DFT results

Formula, Symmetry, Case, Method, Remark, Result, experiment
triclinic KAuI4O12, "P1, triclinic", "I-site Sn (site 3 of 4), 12.5% Sn doping", r2SCAN meta-GGA, -, net spin magnetic moment per cell 1 Bohr magnetons; largest on-site spin moment 0.269 Bohr magnetons, -
cubic CoPtZn2, "Fm-3m, cubic", "Zn-site Cu, site fraction 1/16", DFT (PBEsol), doubtful, spin polarization ratio near the Fermi energy -20.87 %; net spin magnetic moment per cell 1.494 Bohr magnetons; largest on-site spin moment 0.272 Bohr magnetons, -
rhombohedral Cd5STe4, "R3m, rhombohedral", -, r2SCAN meta-GGA, -, cell length a 4.544 Å; c 55.66 Å; mass density 5.529 g/cm3; avg. NN distance r_NN 2.749 Å; shortest interatomic contact 2.548 Å, -
tetragonal RuRhNi2Al4, "P4/mmm, tetragonal", "Ru-site Co, site fraction 1/4", optB86b-vdW, -, DOS within ~0.4 eV of E_F 0.481 states/eV per atom; spin polarization ratio near the Fermi energy -0.10 %; largest on-site spin moment 0.554 Bohr magnetons, -
rhombohedral Cd2In2O5, "R3m, rhombohedral", "(11-20) surface, slab thickness = 7.1 Å", HSEsol+SOC, -, ionization potential 6.6 eV, -
orthorhombic AgAl, "Pmmn, orthorhombic", "(001) surface, slab thickness = 9.4 Å", r2SCAN meta-GGA, doubtful, DOS within ~0.2 eV of E_F 0.419 states/eV per atom, -
orthorhombic gadolinium scandium oxide (GdScO3), "Pnma, orthorhombic", -, DFT (PBEsol), -, atomic volume 12 Å^3/atom, volume 12.47 Å³/atom (diffraction)
Zr3Se, -, "film, in (110) orientation,, approx. thickness 8 Å, Ti instead of the outermost Zr", HSE06 hybrid DFT, -, DOS within ~0.2 eV of E_F 0.445 states/eV per atom; spin polarization ratio near the Fermi energy -22.03 %; largest on-site spin moment 1.508 Bohr magnetons, -
monoclinic CaPd6Sn6, "C2/m, monoclinic", "Sn-site Sb (site 2 of 3), site fraction 1/12", mBEEF, doubtful: it includes the strain energy of another functional's geometry, energy of substitution 0.3 eV, -
AcPtI, -, "neutral Pt monovacancy in a sheet, 24-atom simulation cell", HSE06 hybrid DFT, -, computed largest energy gap near the Fermi level 0.203 eV; computed energy gap between occupied and unoccupied states 0.203 eV, -
CoC4N2H4Cl2, -, 2D form, DFT (PBEsol), -, largest on-site spin moment 0.861 Bohr magnetons, -
D024 TiPd3, -, "Ti-site Ru (site 1 of 2), site fraction 1/12", r2SCAN+rVV10, -, energy of substitution 3.4 eV, -
orthorhombic In4P3As, "Pmm2, orthorhombic", "As-site Sn, site fraction 1/4", HSE06 hybrid DFT, doubtful: it includes the strain energy of another functional's geometry, energy of substitution 2.2 eV, -
Co2AlGe2, -, "(0001) film, about 9 Å thick (on the ordered crystal's own axes), with Sn for the outermost Ge", rVV10, -, computed energy band gap 0.0 eV, -
ilmenite NiTiO3, R-3, "Ta substituting for Ni, 1 in 8", HSE06 hybrid DFT, not the ground state, computed largest energy gap near the Fermi level 2.959 eV; computed energy gap between occupied and unoccupied states 0.427 eV; net spin magnetic moment per cell 11 Bohr magnetons; largest on-site spin moment 1.712 Bohr magnetons, -
monoclinic RbK3Cu2As2, "Pm, monoclinic", "neutral Rb monovacancy, pure-element reservoirs, 32-atom supercell", r2SCAN meta-GGA, -, formation energy E_f 1.2 eV, -
rhombohedral Sr2PAt, "R-3m, rhombohedral", -, r2SCAN meta-GGA, -, cell length a 4.560 Å; c 24.05 Å, -
Rb2KRhCl6, P-3m1, "(11-20) surface, 10.5 Å film", DFT (PBEsol), -, γ_surf 0.1 J m-2, -
orthorhombic Mg2ZnSi, "Amm2, orthorhombic", "(010) surface, slab thickness = 11.7 Å", HISS, -, work function 4.0 eV, -
Ag3SiTe4, I-42m, "I substituting for Te, 1 in 16", HSE03, -, DOS within ~0.4 eV of E_F 0.441 states/eV per atom, -
trigonal MnNi3Ga2, "P-3m1, trigonal", "(10-10) surface, slab thickness = 14.0 Å", HSE06 hybrid DFT, -, DOS within ~0.2 eV of E_F 0.339 states/eV per atom; spin polarization ratio near the Fermi energy -17.56 %; largest on-site spin moment 4.079 Bohr magnetons, -
trigonal Sn4Ge5Si7, "P3m1, trigonal", "Si-site Pb (site 5 of 7), site fraction 1/21", r2SCAN meta-GGA, -, cell length a 4.108 Å; c 27.09 Å; average distance from the dopant site to its 4 nearest neighbors 2.710 Å; relative change in volume per atom 1.513 %, -
orthorhombic ScCuZrSe4, "Imma, orthorhombic", "neutral Se monovacancy (next to 1 Cu, 2 Sc and 1 Zr), 28-atom simulation cell", DFT (PBEsol), doubtful, net spin magnetic moment per cell 0.157 Bohr magnetons; largest on-site spin moment 0.029 Bohr magnetons, -
zinc orthosilicate phase II, -, "Zn-site Bi, site fraction 1/8", r2SCAN meta-GGA, -, energy of substitution 4.0 eV, -
cubic TlTaF6, "Fm-3m, cubic", "(110) surface, slab thickness = 10.0 Å", HISS, -, computed lowest direct bandgap 6.278 eV, -
trigonal Y3NiIn2Ga3, "P31m, trigonal", "Ga-site Cd, site fraction 1/9", r2SCAN meta-GGA, -, cell length a 7.153 Å; c 4.341 Å; average distance from the dopant site to its 6 nearest neighbors 2.840 Å; relative change in volume per atom 0.908 %, -
orthorhombic MgHg2Hf3Ti3Ag3, "Cmm2, orthorhombic", -, r2SCAN meta-GGA, -, atomic volume 19 Å^3/atom, -
tetragonal CsLi2BaBr5, "P4/mmm, tetragonal", "Ba-site Gd, site fraction 1/4", PET-OMat-S (machine-learned potential), -, energy of substitution 1.3 eV, -
tetragonal cadmium thiochromite (CdCr2S4), "I4_1/amd, tetragonal", "Cd-site Al, site fraction 1/4", r2SCANh, "doubtful: the moment doesn't fit the electron count, so bands are partly filled on this k-mesh", computed largest energy gap near the Fermi level 1.415 eV; computed energy gap between occupied and unoccupied states 0.000 eV; net spin magnetic moment per cell 24.5 Bohr magnetons; largest on-site spin moment 3.187 Bohr magnetons, "undoped CdCr2S4 (spinel, Fd-3m): optical gap 1.6 eV (300 K, approximate)"
LiScSi2O6 pyroxene, "C2/c, monoclinic", -, MACE-MPA-0 (machine-learned potential), -, heat of formation -3.1 eV/atom, -
orthorhombic PtPd5Cu6, "Cmmm, orthorhombic", "(010) surface, slab thickness = 18.9 Å", HSE06 hybrid DFT, -, work function 5.1 eV, -
L12 NbRu3, Pm-3m, "Sc substituting for Ru, 1 in 24", PET-OMAD-S (machine-learned potential), -, energy of substitution -0.1 eV, -